DFT results

Rb4Pd2As3P (Pm)
functional: PBEsol
remark: doubtful
direction-averaged optical dielectric constant: 7.747
static refractive index n(0) averaged over directions: 2.783

monoclinic strontium gallium oxide SrGa$_{2}$O$_{4}$ (P2$_{1}$, no. 4)
functional: r2SCAN+D4
direction-averaged optical dielectric constant: 3.168
static refractive index n(0) averaged over directions: 1.780

Cs2MgI3Cl (Immm)
functional: r²SCAN
direction-averaged optical dielectric constant: 3.081
static refractive index n(0) averaged over directions: 1.755

tetragonal InAgSiSe$_{4}$ (I-4, no. 82)
functional: PBEsol
remark: doubtful
direction-averaged optical dielectric constant: 8.696
static refractive index n(0) averaged over directions: 2.949

rhombohedral Sc$_{2}$AsPO$_{6}$ (R3m, no. 160)
functional: r²SCAN
direction-averaged optical dielectric constant: 3.643
static refractive index n(0) averaged over directions: 1.909
birefringence (n$_{e}$ − n$_{o}$): -0.126

triclinic Cd$_{2}$Mg$_{2}$Se$_{3}$S (P1, no. 1)
functional: PBEsol
direction-averaged optical dielectric constant: 6.134
static refractive index n(0) averaged over directions: 2.477

SrO2 (I4/mmm)
functional: r²SCAN
direction-averaged optical dielectric constant: 3.102
static refractive index n(0) averaged over directions: 1.761
birefringence (n$_{e}$ − n$_{o}$): 0.082

tetragonal CuAgBa$_{2}$Te$_{2}$F$_{2}$ (P-4m2, no. 115)
functional: PBEsol
direction-averaged optical dielectric constant: 6.813
static refractive index n(0) averaged over directions: 2.610

orthorhombic francium copper bromide Fr$_{4}$CuBr$_{3}$ (Cmmm, no. 65)
functional: r²SCAN
direction-averaged optical dielectric constant: 2.965
static refractive index n(0) averaged over directions: 1.722

cubic cesium strontium cadmium chloride Cs$_{2}$SrCdCl$_{6}$ (Fm-3m, no. 225), +1.6% biaxial (110) strain at constant perpendicular cell length
functional: r2SCAN+D4
direction-averaged optical dielectric constant: 2.700
static refractive index n(0) averaged over directions: 1.643

orthorhombic magnesium selenide MgSe (Cmc2$_{1}$, no. 36)
functional: r2SCAN+D3(BJ)
direction-averaged optical dielectric constant: 4.235
static refractive index n(0) averaged over directions: 2.058
measured: MgSe (phase not stated): refractive index = 2.44 (at 589 nm); MgSe (rock salt, Fm-3m): electronic permittivity = 5.9

rhombohedral Sn$_{3}$PtS$_{7}$Se (R3m, no. 160)
functional: PBEsol
remark: doubtful
direction-averaged optical dielectric constant: 8.300
Tr(κ$_{L}$)/3 at room temperature: 7.921 W/mK
in-plane (⊥ c) lattice thermal conductivity at room temperature: 6.743 W/mK
c-axis phonon thermal conductivity κ$_{ph}$ at room temperature: 10.28 W/mK
mean phonon thermal conductivity κ$_{ph}$ at room temperature, excluding phonon-isotope scattering: 8.063 W/mK
static refractive index n(0) averaged over directions: 2.881

orthorhombic InCaICl$_{2}$ (Cmc2$_{1}$, no. 36)
functional: r²SCAN
direction-averaged optical dielectric constant: 3.882
static refractive index n(0) averaged over directions: 1.970

Cs2K2OIBr (I4mm)
functional: AM05
direction-averaged optical dielectric constant: 2.940
static refractive index n(0) averaged over directions: 1.715

SnHg2TeSSe (P21)
functional: PBEsol
remark: doubtful
direction-averaged optical dielectric constant: 10.94
static refractive index n(0) averaged over directions: 3.307

tetragonal potassium cesium magnesium arsenide KCsMg$_{2}$As$_{2}$ (P4mm, no. 99)
functional: PBEsol
remark: doubtful
direction-averaged optical dielectric constant: 7.166
Tr(κ$_{L}$)/3 at room temperature: 2.261 W/mK
in-plane (⊥ c) lattice thermal conductivity at room temperature: 3.074 W/mK
c-axis phonon thermal conductivity κ$_{ph}$ at room temperature: 0.635 W/mK
mean phonon thermal conductivity κ$_{ph}$ at room temperature, excluding phonon-isotope scattering: 2.287 W/mK
static refractive index n(0) averaged over directions: 2.677

BaCu2GeS4 (P3121), +1.6% biaxial strain in the (0001) plane
functional: PBEsol
remark: doubtful
direction-averaged optical dielectric constant: 8.527
static refractive index n(0) averaged over directions: 2.920

cubic Ba$_{3}$PCl$_{3}$ (Pm-3m, no. 221)
functional: PBEsol
remark: doubtful
direction-averaged optical dielectric constant: 5.303
Tr(κ$_{L}$)/3 at room temperature: 2.394 W/mK
mean phonon thermal conductivity κ$_{ph}$ at room temperature, excluding phonon-isotope scattering: 2.401 W/mK
static refractive index n(0) averaged over directions: 2.303

BaZn2O3 (Immm)
functional: PBEsol
direction-averaged optical dielectric constant: 4.888
static refractive index n(0) averaged over directions: 2.211

AgIn2S3I (Cm)
functional: PBEsol
remark: doubtful
direction-averaged optical dielectric constant: 6.974
static refractive index n(0) averaged over directions: 2.641

BaCdMgTe3 (Cmcm)
functional: r2SCAN+D3(BJ)-ATM
direction-averaged optical dielectric constant: 7.480
static refractive index n(0) averaged over directions: 2.735

tetragonal lithium potassium molybdenum selenide LiKMoSe$_{4}$ (I-4, no. 82)
functional: r²SCAN
direction-averaged optical dielectric constant: 3.825
static refractive index n(0) averaged over directions: 1.956

triclinic AuAgK$_{2}$Cs$_{2}$Sb$_{2}$ (P-1, no. 2)
functional: HLE16
direction-averaged optical dielectric constant: 5.394
static refractive index n(0) averaged over directions: 2.323

LuF3 (Pm-3m), started as R-3c
functional: r²SCAN
direction-averaged optical dielectric constant: 1.942
static refractive index n(0) averaged over directions: 1.394
birefringence (n$_{e}$ − n$_{o}$): 0.000
measured: LuF3 (Pnma): electronic permittivity = 2.367 (along b, 295 K, polarized infrared reflectance), refractive index = 1.525 (at 589 nm, only one index listed)

monoclinic Sc$_{2}$Si$_{2}$O$_{7}$ (P2$_{1}$/c, no. 14)
functional: r2SCAN+D3(BJ)
direction-averaged optical dielectric constant: 3.368
static refractive index n(0) averaged over directions: 1.835
measured: Sc2Si2O7 (C2/m): refractive index = 1.785 (at 589 nm, middle principal value)

trigonal cadmium silver chloride CdAgCl$_{3}$ (P-31m, no. 162), at the lattice parameters of MgAgCl$_{3}$
functional: r2SCAN+D4
direction-averaged optical dielectric constant: 3.694
static refractive index n(0) averaged over directions: 1.922
birefringence (n$_{e}$ − n$_{o}$): -0.092

tetragonal rubidium lithium tungsten oxide RbLiWO$_{4}$ (I-4, no. 82)
functional: AM05
direction-averaged optical dielectric constant: 2.516
static refractive index n(0) averaged over directions: 1.586
birefringence (n$_{e}$ − n$_{o}$): 0.007

monoclinic Ba-Tl-In-Bi compound Ba$_{4}$Tl$_{3}$InBi$_{4}$ (Cm, no. 8), at the lattice parameters of Ba$_{4}$Tl$_{3}$InSb$_{4}$
functional: PBEsol
remark: doubtful
direction-averaged optical dielectric constant: 17.11
static refractive index n(0) averaged over directions: 4.137

CsRbCaThSe4 (P2/m)
functional: PBEsol
direction-averaged optical dielectric constant: 5.190
static refractive index n(0) averaged over directions: 2.278

CsZnInBr5Cl (P1)
functional: PBEsol
direction-averaged optical dielectric constant: 3.277
static refractive index n(0) averaged over directions: 1.810

Cs5AuSOSe (P4mm)
functional: PBEsol
direction-averaged optical dielectric constant: 3.634
static refractive index n(0) averaged over directions: 1.906
birefringence (n$_{e}$ − n$_{o}$): 0.125

Ti2Rh2AsP (P-4m2)
functional: r²SCAN
remark: doubtful
direction-averaged optical dielectric constant: 16.57
static refractive index n(0) averaged over directions: 4.071